Computed values

PBE0@PBE gives ZnAgF3 (space group Cmcm, #63) (under 16 GPa pressure) a computed minimum direct band gap of 4.272 eV.

GGA-PBE gives Al5GaN6 (space group Pm, #6) a computed minimum direct band gap of 3.269 eV.

HSE gives ordered Ba0.5Sr0.5HfO3 (space group Imm2, #44) a computed minimum direct band gap of 5.551 eV.

HSE06@PBE predicts that an atomically thin sheet of lead(II) chloride (PbCl2) has a computed minimum direct band gap of 4.695 eV.

HSE03 gives ordered Na0.5Li0.5NbS3 (space group R3, #146) a computed minimum direct band gap of 1.519 eV.

PBE0@PBE gives ordered GaP0.5As0.5 (space group P3m1, #156) (biaxially strained by -1.5% in the (0001) plane) a computed minimum direct band gap of 2.550 eV. Measurements on GaP0.5As0.5 (alloy, F-43m) find a smallest direct gap of 2.04 eV (polycrystal, 1e+17 carriers per cm³, 300 K, electroreflectance).

optB88-vdW predicts that InScO3 (space group P6_3/mmc, #194) (under 1.5 GPa pressure) has a computed minimum direct band gap of 2.479 eV.

HSE gives AlGa2As3 (space group Imm2, #44) a computed minimum direct band gap of 1.855 eV.

HSE06@PBE predicts that Zn4Se3Te (space group P3m1) has a computed minimum direct band gap of 1.354 eV.

PBE0@PBE gives HfSSe (space group P-3m1) a computed minimum direct band gap of 2.554 eV.

PBE0@PBE gives ordered RuGe0.5Si0.5 (space group P2_1, #4) (under 3 GPa pressure) (remark: doubtful: the step to a band edge, which was taken from another method's bands, may not hold here) a computed minimum direct band gap of 0.898 eV. In experiments on RuGe0.5Si0.5 (alloy, P213) at ambient pressure, the band gap is 0.2 eV (electrical transport).

GGA-PBE gives ordered Ga0.5Al0.5N (space group P3m1, #156) (uniaxial [1-100] strain of +1.2%) a computed minimum direct band gap of 2.528 eV.

HSE predicts that ordered YGa1.5Al0.5N3 (space group Cm, #8) has a computed minimum direct band gap of 2.897 eV.

r²SCAN gives HgZnS2 (space group Cm) (+0.8% biaxial strain in the (001) plane) a computed minimum direct band gap of 0.874 eV.

PBEsol+U gives ordered MgHf0.5Ti0.5O3 (space group P4/mmm, #123) a computed minimum direct band gap of 1.147 eV.

B3LYP predicts that ordered Na0.5Li0.5C (space group Imm2, #44) (biaxially strained by +3% in the (010) plane) has a computed minimum direct band gap of 5.288 eV.

r²SCAN gives HgCd5S5Se (space group P31m, #157) a computed minimum direct band gap of 1.183 eV.

HSE gives a sheet of InSbSe3 a computed minimum direct band gap of 1.734 eV.

GGA-PBE gives HfSnZn2O6 (space group R3, #146) (lattice parameters set to Zn2SnGeO6 values) a computed minimum direct band gap of 3.039 eV.

HSE06@PBE predicts that an atomically thin sheet of ZrPI (in-plane strain: +3%, biaxial) has a computed minimum direct band gap of 2.814 eV.

HSE06@PBE gives ordered Si0.5Ge2.5N4 (space group Pm, #6) a computed minimum direct band gap of 4.042 eV.

r²SCAN predicts that MgZn3O4 (space group Amm2) (-0.8% uniaxial strain along [010]) has a computed minimum direct band gap of 1.675 eV. When MgZn3O4 (alloy, P63mc) is measured, the band gap is 3.83 eV (film, optical absorption).

GGA-PBEsol predicts that AgI (space group Fm-3m) has a computed minimum direct band gap of 2.480 eV. Experimentally, AgI (wurtzite, P63mc) has a band gap of 2.8 eV (300 K).

HSE predicts that AlYS3 (space group R-3c, #167) (under 2.5 GPa pressure) has a computed minimum direct band gap of 2.279 eV.

HSE06@PBE gives Al2GaB3N6 (space group Cm, #8) (uniaxial [100] strain of -3%) a computed minimum direct band gap of 5.761 eV.

HSE06@PBE predicts that BNO4 (space group P2_1, #4) (under 15 GPa pressure) has a computed minimum direct band gap of 8.552 eV.

HSE06@PBE gives sinoite (disilicon dinitride oxide) ((010)-plane biaxial strain: -3.6%, cell clamped out of plane) a computed minimum direct band gap of 7.266 eV.

HSE06@PBE predicts that Zr2PbBaO6 (space group Pmm2, #25) (uniaxial [010] strain of +0.5%) has a computed minimum direct band gap of 5.032 eV.

PBEsol0 predicts that GaBaBO3F2 (space group P-62c, #190) has a computed minimum direct band gap of 8.108 eV.

HSE predicts that scandium aluminate (ScAlO3) (space group R3c, #161) has a computed minimum direct band gap of 6.870 eV.

DFT-LDA gives TiZrHfS6 (space group P3m1, #156) a computed minimum direct band gap of 0.319 eV.

HSE06@PBE gives ordered Ba0.75Sr0.25O (space group Pm-3m, #221) a computed minimum direct band gap of 3.626 eV.